[mBEEF] intermetallic Zr3In [P6_3/mmc, hexagonal]: E_form = -0.3 eV/atom
[rigid-ion Morse (force field)] rock-salt ZnO [Fm-3m], +1.5% uniaxial strain along [001]: E(ε) − E(0) = 1.502 meV atom⁻¹, uniaxial stress (tension positive) = 3.418 GPa
[PBEsol] gallium aluminum tungsten oxide GaAlWO6 [P-31c, trigonal]: E_form = -2.3 eV/atom
[r²SCAN] CuNbO3 [C2/m], +2.4% biaxial strain in the (001) plane (remark: doubtful): static relative permittivity = 18
[HSE06] scandium yttrium indium oxide Sc6YInO12 [R-3, rhombohedral], on the lattice of Sc6YGaO12: calculated energy gap = 6.0 eV
[PET-OMAD-S (machine-learned potential)] cristobalite-type GeO2 [P4_12_12, tetragonal]: average volume per atom = 15 Å^3/atom; vs observed: GeO2 (P42/mnm): volume 9.23 Å³/atom (diffraction)
[MGGAC] β-PtI2 [P21/c]: calculated energy gap = 1.8 eV
[PBEsol] In3Ga2P4Sb [R3m, rhombohedral], +1.6% biaxial strain in the (0001) plane: E(ε) − E(0) = 5.041 meV atom⁻¹, average in-plane stress (tensile positive) = 1.979 GPa
[PBEsol] ScIn2N3 [P-3m1] (remark: doubtful): one-third of the trace of the high-frequency dielectric tensor = 9.634, directionally averaged lattice thermal conductivity κ_L at room temperature = 10.60 W m-1 K-1, in-plane (⊥ c) lattice thermal conductivity at room temperature = 11.07 W m-1 K-1, κ_L along the c axis at room temperature = 9.658 W m-1 K-1, average lattice thermal conductivity of the isotopically pure crystal at room temperature = 10.61 W m-1 K-1, polarization-averaged long-wavelength refractive index = 3.104
[r²SCAN] magnesium gold phosphide MgAuP [P4/nmm, tetragonal]: average volume per atom = 18 Å^3/atom
[AM05] lithium tantalum niobium oxide Li2TaNbO6 [Amm2, orthorhombic], +0.5% biaxial strain in the (001) plane: calculated energy gap = 3.3 eV
[rigid-ion Morse (force field)] ZrGeO4 [Cmmm], -1.5% biaxial strain in the (010) plane: average volume per atom = 11 Å^3/atom; vs observed: unstrained ZrGeO4 (I41/a): volume 10.41 Å³/atom (diffraction)
[PBEsol] Mo2RuNi [Pmm2]: minimum optical phonon frequency ω_min at the Γ point (imaginary modes negative) = 77.50 cm⁻¹, e-ph coupling constant = 0.863, electronic mean free path ℓ at room temperature = 2.746 nm
[mBEEF] Sc2AsSe [C2/m, monoclinic]: average volume per atom = 21 Å^3/atom
[GW (G0W0 from HSE06)] In5AlP4As2 [P3m1, trigonal], +2.4% biaxial strain in the (0001) plane: calculated energy gap = 1.3 eV
[PET-MAD-S 1.6+D3(BJ) (machine-learned potential)] Ga5N2P3 [R3m, rhombohedral]: average volume per atom = 16 Å^3/atom
[r²SCAN] Sc2GaAl3 [R-3m]: phonon resistivity ρ_ph perpendicular to c at room temperature = 17.87 micro-ohm cm, ρ_c (phonon-limited, 300 K) = 17.80 micro-ohm cm, e-ph coupling constant = 0.265, electronic mean free path ℓ at room temperature = 8.684 nm
[HSE06] strontium aluminum arsenide Sr3Al2As4 [C2/c, monoclinic]: calculated lowest direct band-gap energy E_dir = 1.801 eV
[TASK] dysprosium nickel oxide DyNi2O6 [P-31m, trigonal]: net magnetic moment μ = 0.7 Bohr magnetons per atom
[PBEsol+SOC] Hg3AsClI2 [Pm, monoclinic]: average volume per atom = 32 Å^3/atom
[r²SCAN] infinite-layer SrCuO2 [P4/mmm], -1.6% biaxial strain in the (001) plane: N(E) within ~0.2 eV of E_F = 0.164 states/eV per atom, ⟨v_F⟩ = 7.176 10⁵ m/s, E(ε) − E(0) = 8.104 meV atom⁻¹, average in-plane stress (tensile positive) = -6.361 GPa
[HSE06] hafnium zirconium titanium oxide HfZr2TiO8 [P-42m, tetragonal], -1% biaxial strain in the (100) plane: calculated energy gap = 5.1 eV
[HISS] intermetallic W3Ni2 [C2/m, monoclinic]: B_0 = 303 GPa
[r²SCAN+D3(BJ)] SnBr2I2 [C2/c], at 1.5 GPa: longest Br–X distance (X = first-shell neighbor) = 2.471 Å, relative volume change = -12.69 %
[PBEsol] Al3N2As [P63mc]: minimum optical phonon frequency ω_min at the Γ point (imaginary modes negative) = 40.72 cm⁻¹
[r²SCAN] mercury cadmium sulfide HgCd3S4 [R3m, rhombohedral]: minimum optical phonon frequency ω_min at the Γ point (imaginary modes negative) = 23.45 cm⁻¹
[PET-OMAD-S (machine-learned potential)] lithium tin arsenide LiSnAs [R-3m, rhombohedral], -1% biaxial strain in the (10-10) plane: E(ε) − E(0) = 0.960 meV atom⁻¹, average in-plane stress (tensile positive) = -0.694 GPa
[PBEsol] calcium cobalt boride CaCo3B [Pm-3m, cubic]: E_form = 0.0 eV/atom
[LDA] intermetallic In2SnPb [I-4m2, tetragonal]: N(E) within ~0.2 eV of E_F = 0.518 states/eV per atom
[HSE06] rubidium gold bromide Rb4AuBr3 [Cmmm, orthorhombic]: calculated lowest direct band-gap energy E_dir = 3.919 eV
[HSE06] Sr3GeO5 [P-43m, cubic], at 15 GPa: a-axis lattice constant = 5.089 Å, crystal density = 5.234 g/cm3, mean nearest-neighbor separation = 2.039 Å, distance from oxygen to the closest atom in its first coordination shell = 1.715 Å, longest O–X distance (X = first-shell neighbor) = 2.692 Å, relative volume change = -11.89 %
[MACE-MPA-0 (machine-learned potential)] cobalt nickel germanide CoNiGe4 [R-3m, rhombohedral]: average volume per atom = 16 Å^3/atom